DFT results

With DFT-PBEsol, we obtain for Be4FePb (space group #216) a frequency of the lowest Γ-point optical mode (negative values denote imaginary frequencies) of 158.1 1/cm.
With WC, we obtain for CoAu5 (space group #65) (same cell size and shape as CoPt5) a net spin moment of 0.25 μB/atom.
Calculations on ordered BaS0.25Se0.75 (space group #65) with TM yield a hole effective mass (harmonic mean over directions) of 0.535 m_e.
Calculations on Mn4Ru8SbAs3 (space group Pm-3m) (-1.5% uniaxial strain along [001]) with PET-OMat-S (machine-learned potential) yield a volume per atom of 14.1 Å^3/atom.
Calculations on NaBa2O6At (space group #225) ([001] axis strained by -3.6%, remaining dimensions unchanged) with DSH yield a computed bandgap energy of 4.55 eV.
Calculations on RbAgC2 (space group #131) with mBJ yield a hole effective mass (harmonic mean over directions) of 2.362 m_e.
Calculations on Pb2AlTaO6 (space group #123) with evGW@r2SCAN yield a computed bandgap energy of 3.24 eV.
With DFT-PBEsol, we obtain for Nb2MoNi (space group P4/mmm) a N(E) within ~0.2 eV of E_F of 0.964 states/eV per atom, an avg. Fermi velocity v_F of 3.207 10⁵ m/s, a Hill shear modulus of 63.24 GPa, an E_VRH of 172.8 GPa, an elastic stiffness coefficient c11 of 343.3 GPa and an elastic stiffness coefficient c12 of 175.2 GPa.
With mBJ, we obtain for Cd2ZnSSe2 (space group #36) (under uniaxial strain of -2.4% in the [100] direction) a hole effective mass (harmonic mean over directions) of 0.512 m_e.
Calculations on B1 InAs with DFT-PBEsol (remark: without LO-TO splitting) yield an ω_max(Γ) of 125 1/cm. In experiments on InAs (zinc blende, F-43m), the highest zone-centre phonon is 217.3 cm⁻¹ (300 K, Raman).
Calculations on Ir2CoPdSi2 (space group #156) with DFT-HSE06 (remark: doubtful: it includes the strain energy of another functional's geometry) yield an E_f of -0.53 eV/atom.
With DFT-HSE06, we obtain for Ag3CuIn4Te8 (space group #81) a computed min. direct gap of 0.974 eV.
With DFT-HSE06, we obtain for Ti5Ir (space group #123) a N(E) within ~0.2 eV of E_F of 0.760 states/eV per atom.
Calculations on Cs2UO4 (space group Cmmm) with DFT-PBEsol yield a polycrystalline transverse sound velocity of 1.966 km/s and a Θ_D (elastic) of 219.6 K.
Calculations on Ni6Cu2SnPb11 (space group #6) with r2SCAN+rVV10 yield a computed bandgap energy of 0.00 eV.
Calculations on LaZnGe (space group P63/mmc) with r2SCAN+SOC yield an E_f of -0.80 eV/atom.
Calculations on BaPdS3 (space group P63/mmc) with DFT-HSE06 yield a computed bandgap energy of 0.91 eV.
With DFT (LDA), we obtain for Sc2Si4O11 (space group P-1) (+1.6% uniaxial strain along [100]) (remark: doubtful) a hole effective mass (harmonic mean over directions) of 6.055 m_e.
With DFT-r2SCAN, we obtain for Rh7Al (space group #225) a N(E) within ~0.2 eV of E_F of 0.944 states/eV per atom.
With DFT-r2SCAN, we obtain for ZnInSnN3 (space group Cc) a hole effective mass (harmonic mean over directions) of 0.173 m_e.
Calculations on ordered Sr0.8Ba0.2S (space group #139) with PET-OMat-S (machine-learned potential) yield a bulk modulus B_0 of 46 GPa.
With DFT-r2SCAN, we obtain for FeMn (space group #51) (remark: doubtful) a lattice parameter a of 3.889 Å, a unit-cell edge length b of 2.456 Å, a c-axis lattice parameter of 4.237 Å, a calculated density of 9.091 g cm⁻³, an average nearest-neighbor distance of 2.400 Å and a shortest interatomic distance involving Fe of 2.400 Å.
With DFT-r2SCAN, we obtain for Ta2Ir2Zn (space group #127) a calculated density of 16.05 g cm⁻³, an average nearest-neighbor distance of 2.689 Å, a lattice parameter a of 7.553 Å, a c-axis lattice parameter of 2.943 Å and a mean bond length between the Ta site and its 6 nearest neighbours of 2.669 Å.
With vdW-DF-cx, we obtain for Sr2NiWO6 (space group I4/m) (+2% uniaxial strain along [001], other dimensions held) a computed bandgap energy of 0.74 eV. As measured, unstrained Sr2NiWO6 (I4/m) has a band gap of 3.3 eV (powder, UV-vis diffuse reflectance).
With rev-vdW-DF2, we obtain for 1T-HfSe2 (space group #164) an E_f of -1.35 eV/atom.
Calculations on Fe3PtPd4 (space group #47) with EAM (force field) yield a Hill shear modulus of 60.67 GPa, an E_VRH of 163.8 GPa, a Poisson's ratio (Hill) of 0.350, a polycrystalline longitudinal sound velocity of 4.671 km/s, a polycrystalline transverse sound velocity of 2.245 km/s and a Θ_D (elastic) of 314.9 K.
Calculations on ordered BaZn0.5Mg0.5 (space group #44) with PET-OMat-S (machine-learned potential) yield a volume per atom of 36.6 Å^3/atom.
Calculations on C7H10NO5P (space group #2) (pressure: 2 GPa) with rVV10 (remark: doubtful) yield a CBM effective mass of 2.61 m_e.
With DFT-PBEsol, we obtain for CoGaGe (space group #129) (+2.4% (001) biaxial strain) (remark: doubtful) an energy relative to the unstrained structure of 11.46 meV/atom.
With HSE06+D3(BJ), we obtain for SiH3BrClF (space group #62) (remark: doubtful) a hole effective mass (harmonic mean over directions) of 3.507 m_e.
With DFT-r2SCAN, we obtain for TiTaFeCo (space group #216) (-2% (001) biaxial strain) a mean in-plane stress (negative in compression) of -6.749 GPa.
With r2SCAN+D3(BJ), we obtain for monoclinic CBr4 (space group #15) a frequency of the lowest Γ-point optical mode (negative values denote imaginary frequencies) of 12.62 1/cm.